delafossite CuAlO2 (R-3m), Ir substituting for Al, 1 in 7; optB88-vdW (remark: doubtful: it includes the strain energy of another functional's geometry); energy of substitution: 6.8 eV
NaAgTl2F6 (R3), Cl-for-F substitution (2-fold site), 1 of 18 replaced; HSE06; energy of substitution: 1.4 eV
1T-Li2NiO2, (0001) slab, slab thickness = 14.8 Å; r²SCAN; γ_surf: 0.5 J/m2
eta-AuSn4 (Ccce), (001) slab, slab thickness = 13.0 Å; r²SCAN; γ_surf: 0.5 J/m2
AgP3O8 (C2/m), (110) slab, slab thickness = 12.3 Å; HSE06; calculated lowest direct bandgap: 4.388 eV
Sc2As (P4/nmm), (001) slab, slab thickness = 22.3 Å; r²SCAN; γ_surf: 1.1 J/m2
BaMgBi2O5 (Immm); WC; E_form: -2.0 eV/atom
ScZrIn (P63/mmc), (10-10) slab, slab thickness = 4.3 Å; vdW-DF2 (remark: doubtful: the cells may differ in a second way, such as a distortion that only some of them made, so their differences needn't come from the stated change); density of states N(E) averaged over approximately EF ± 0.2 eV: 1.819 states/eV per atom
V8N (P42/mnm); r²SCAN; K0: 215 GPa
TiMn2Sb (Fm-3m), (110) slab, slab thickness = 8.5 Å; GGA-PBEsol (remark: doubtful); total magnetic moment per atom: 0.5 μB/atom
CuIn2Bi2 (C2/c), neutral In-on-Bi antisite defect, supercell of 30 atoms; HSE06; density of states N(E) averaged over approximately EF ± 0.4 eV: 0.358 states/eV per atom
Ir4PtAl5 (P4/mmm), Ge-for-Al substitution (next to 8 Ir), 1 of 20 replaced; r²SCAN+SOC (remark: doubtful: it includes the strain energy of another functional's geometry); energy of substitution: 2.5 eV
monoclinic CoGe; GGA-PBEsol; calculated electronic band gap: 0.0 eV; vs experiment: CoGe (P213): band gap 0 eV (metallic, no gap)
ordered In0.5Ga0.5Te (P-3m1); rVV10; density of states N(E) averaged over approximately EF ± 0.2 eV: 0.031 states/eV per atom
Zr5Ag (P4/mmm), neutral H interstitial, supercell of 24 atoms; r²SCAN+rVV10; density of states N(E) averaged over approximately EF ± 0.4 eV: 0.974 states/eV per atom
Sr2Pt4Zn3Ga (C222), Cu substituting for Pt (site 1 of 3), 1 in 12; r²SCAN; density of states N(E) averaged over approximately EF ± 0.4 eV: 0.359 states/eV per atom